Q: What does v2-sregTM give for P1 Pb1 [R3m, no. 160]?
A: The density of states within about 0.2 eV of the Fermi energy is 0.212 states/eV per atom and the ⟨vF⟩ is 5.561 10⁵ m/s.

Task: estimate the DFT (PBEsol) result for Cu1 Pt1 W1 [P4/nmm, no. 129].
Answer: calculated energy gap 0.00 eV

Task: estimate the LAK result for Ca1 Cl1 O6 Rh1 [P312, no. 149] (remark: doubtful).
Answer: electron effective mass m* 1.47 m_e

Task: estimate the PBE0 result for wurtzite gallium nitride [P6₃mc, no. 186] (under biaxial strain of +3% in the (101̄0) plane).
Answer: calculated smallest direct gap 3.374 eV, E(ε) − E(0) 25.09 meV atom⁻¹ and average in-plane normal stress (+ tensile, − compressive) 11.41 GPa
When unstrained GaN (2H, P63mc) is measured, the band gap is 3.4 eV.

Q: What does DFT (PBEsol) give for Cu1 In1 Ti1 [P6₃/mmc, no. 194]?
A: The average volume per atom is 16.2 Å³/atom.

Q: What does DFT (r2SCAN) give for Rb2PbF2Cl2 [I4/mmm] (on the lattice of Cs2PbF2Cl2)?
A: The calculated smallest direct gap is 3.941 eV.

Q: What does DFT (PBEsol) give for Al1 Cu1 Hf2 O6 [R3, no. 146] (external pressure of 8 GPa)?
A: The average volume per atom is 10.5 Å³/atom.

Q: What does DFT (r2SCAN) give for Pb2O3 [P21/c]?
A: The a-axis lattice constant is 7.601 angstrom, the lattice parameter b is 5.673 angstrom, the c-axis lattice parameter is 7.877 angstrom, the theoretical density is 9.824 g/cm3, the mean distance to the closest neighbouring atom is 2.182 angstrom and the cell angle beta (conventional cell) is 113.0 deg.
When Pb2O3 (P21/c) is measured, the density is 10.05 g/cm³ (298 K).

Q: What does r²SCAN+rVV10 give for Pb4 S4 Se1 Zn1 [R3m, no. 160]?
A: The hole effective mass (harmonic mean over directions) is 0.228 m_e.

Task: estimate the DFT (PBEsol) result for As6 Ca4 Nb1 Ta1 [C2, no. 5].
Answer: average volume per atom 27.3 Å³/atom

Q: What does DFT (PBEsol) give for TiAl (titanium aluminide) [Pmma, no. 51] (remark: without LO-TO splitting)?
A: The highest optical phonon frequency at Γ is 326 cm⁻¹.

Q: What does MACE-MPA-0 (machine-learned potential) give for rock-salt ScSe [Fm-3m]?
A: The average volume per atom is 20.3 Å³/atom.
When ScSe (Fm-3m) is measured, the volume is 20.09 Å³/atom (diffraction).

Q: What does DFT-LDA give for Ca1 Se3 Sn2 [Immm, no. 71]?
A: The heat of formation is -0.94 eV/atom.

Q: What does MACE-MPA-0 (machine-learned potential) give for LaCuOS (lanthanum copper oxysulfide) [P4/nmm, no. 129]?
A: The average volume per atom is 17.1 Å³/atom.
Experiment gives it a volume of 17.00 Å³/atom (diffraction).

Task: estimate the DFT (r2SCAN) result for Co1 Cu7 [Fm3̄m, no. 225] (remark: not the ground state; doubtful).
Answer: average volume per atom 11.5 Å³/atom

Q: What does PET-OMat-S (machine-learned potential) give for La1 N1 O1 Sr1 [R3m, no. 160]?
A: The shear modulus (VRH average) is 49.10 GPa, the polycrystalline Young's modulus (Hill) is 126.1 GPa, the elastic modulus C11 is 178.0 GPa, the elastic modulus C12 is 67.65 GPa, the elastic modulus C13 is 55.21 GPa and the elastic modulus C33 is 165.4 GPa.

Task: estimate the evGW@r²SCAN result for Ba2 La1 S6 Ta1 [R3̄, no. 148].
Answer: calculated energy gap 2.50 eV

Q: What does HSE03 give for Ge1 Pb1 [Cm, no. 8]?
A: The density of states within about 0.2 eV of the Fermi energy is 0.234 states/eV per atom.

Q: What does B1WC give for Al1 B1 Ga1 P3 [P3m1, no. 156] (external pressure of 16 GPa)?
A: The calculated smallest direct gap is 2.480 eV.

Q: What does hybrid DFT (HSE06) give for K2NiF4-type dicalcium silicate [I4/mmm, no. 139] (under biaxial strain of +1% in the (100) plane)?
A: The average volume per atom is 10.7 Å³/atom.
As measured, unstrained Ca2SiO4 (P21/c) has a volume of 12.38 Å³/atom (diffraction).

Task: estimate the RS-DDH result for greenockite (cadmium sulfide) (-1% [112̄0] uniaxial strain).
Answer: calculated energy gap 2.26 eV
Experimentally, unstrained CdS (P63mc) has a band gap of 2.42 eV.

Q: What does DFT (r2SCAN) give for As3 Ga5 In1 P3 [P3m1, no. 156] (remark: without LO-TO splitting)?
A: The highest optical phonon frequency at Γ is 373 cm⁻¹.

Q: What does DFT (r2SCAN) give for Ta1 V5 W2 [I4/mmm, no. 139]?
A: The average volume per atom is 14.5 Å³/atom.

Task: estimate the MACE-MPA-0 (machine-learned potential) result for Ag2 As1 Ni3 [R3̄m, no. 166] (remark: without LO-TO splitting).
Answer: highest optical phonon frequency at Γ 284 cm⁻¹

Q: What does LAK give for In1 O2 S1 Y1 [P4mm, no. 99]?
A: The average volume per atom is 18.2 Å³/atom.

Task: estimate the rVV10 result for Br6 V1 Zr1 [P3̄1m, no. 162] (remark: doubtful).
Answer: hole effective mass (harmonic mean over directions) 8.710 m_e

Task: estimate the DFT (PBEsol) result for Cu1 Sc1 Sn1 [P6₃mc, no. 186] (lattice fixed to that of ScPtSn) (remark: doubtful).
Answer: phonon-induced electrical resistivity parallel to the basal plane at 300 K 16.19 μΩ·cm, e-ph resistivity at 300 K (I ∥ c) 42.67 μΩ·cm, λe-ph 0.077 and mean free path of electrons at 300 K 24.39 nm

Q: What does DFT (PBEsol) give for BaLi2HfSe3S [Cm]?
A: The low-frequency dielectric constant is 10.3.

Task: estimate the DFT (r2SCAN) result for Cu3 Ir1 Mg4 [P4/mmm, no. 123].
Answer: heat of formation -0.15 eV/atom

Q: What does hybrid DFT (HSE06) give for Ac4 N2 O1 Se2 [Cm, no. 8] (remark: doubtful)?
A: The hole effective mass (harmonic mean over directions) is 0.859 m_e.

Task: estimate the DFT (PBEsol) result for Cs1 La1 Te2 [R3m, no. 160].
Answer: shear modulus (VRH average) 13.34 GPa, polycrystalline Young's modulus (Hill) 34.18 GPa, elastic modulus C11 42.05 GPa, elastic modulus C12 17.50 GPa and elastic modulus C13 17.12 GPa

Q: What does hybrid DFT (HSE06) give for Al1 As1 B1 Sb1 [R3m, no. 160]?
A: The density of states within about 0.2 eV of the Fermi energy is 0.076 states/eV per atom.